{"formula": "CdSb (cadmium antimonide)", "sg": "#216", "lab value": "CdSb (Pbca): volume 28.46 Å³/atom (diffraction)", "xc": "PBE", "volume per atom [Å^3/atom]": 35}
{"formula": "calcite CaCO3", "sg": "R-3c", "case": "at 6 GPa", "lab value": "CaCO3 (R-3c) at ambient pressure: volume 12.25 Å³/atom (diffraction)", "xc": "PBEsol", "volume per atom [Å^3/atom]": 11}
{"formula": "Ti4CN3", "sg": "#166", "case": "(0001) in-plane biaxial strain of -3%", "xc": "PET-OMAD-S (machine-learned potential)", "volume per atom [Å^3/atom]": 9}
{"formula": "Sr2HfRuO6", "sg": "#12", "case": "(001) in-plane biaxial strain of +2%", "xc": "PBE", "volume per atom [Å^3/atom]": 13}
{"formula": "HfAu", "sg": "#221", "xc": "r2SCAN", "volume per atom [Å^3/atom]": 19}
{"formula": "cristobalite-type germanium dioxide", "sg": "#92", "case": "+0.5% uniaxial deformation along [110]", "lab value": "unstrained GeO2 (P42/mnm): volume 9.26 Å³/atom (diffraction)", "xc": "LDA", "volume per atom [Å^3/atom]": 13}
{"formula": "NbMoPt4Si6", "sg": "#6", "case": "-1.5% uniaxial deformation along [010]", "xc": "PBEsol", "volume per atom [Å^3/atom]": 15}
{"formula": "cubic PbZrO3", "sg": "Pm-3m", "lab value": "PbZrO3 (Pbam): volume 14.25 Å³/atom (300 K, diffraction)", "xc": "WC", "volume per atom [Å^3/atom]": 14}
{"formula": "CuGaCd", "sg": "#47", "case": "(001) in-plane biaxial strain of -0.75%", "xc": "PET-MAD-S 1.6 (machine-learned potential)", "volume per atom [Å^3/atom]": 18}
{"formula": "Sc4O3S3", "sg": "P2/m", "xc": "SevenNet-0 (machine-learned potential)", "volume per atom [Å^3/atom]": 16}
{"formula": "Pb4ZnSe5", "sg": "I4/mmm", "xc": "PET-OMat-S (machine-learned potential)", "volume per atom [Å^3/atom]": 29}
{"formula": "fluorite-type Al2Cu", "lab value": "Al2Cu (I4/mcm): volume 14.96 Å³/atom (diffraction)", "xc": "PBE", "volume per atom [Å^3/atom]": 16}
{"formula": "BiVO4 (bismuth vanadate)", "sg": "#125", "lab value": "BiVO4 (Pbcn): volume 13.46 Å³/atom (diffraction)", "xc": "MACE-MPA-0 (machine-learned potential)", "volume per atom [Å^3/atom]": 13}
{"formula": "KAgPdBr4", "sg": "#47", "xc": "PET-MAD-S 1.6 (machine-learned potential)", "volume per atom [Å^3/atom]": 30}
{"formula": "ordered Zr0.5Ti0.5N", "sg": "#8", "xc": "r2SCAN", "volume per atom [Å^3/atom]": 11}
{"formula": "InGe", "sg": "#119", "xc": "r2SCAN", "volume per atom [Å^3/atom]": 23}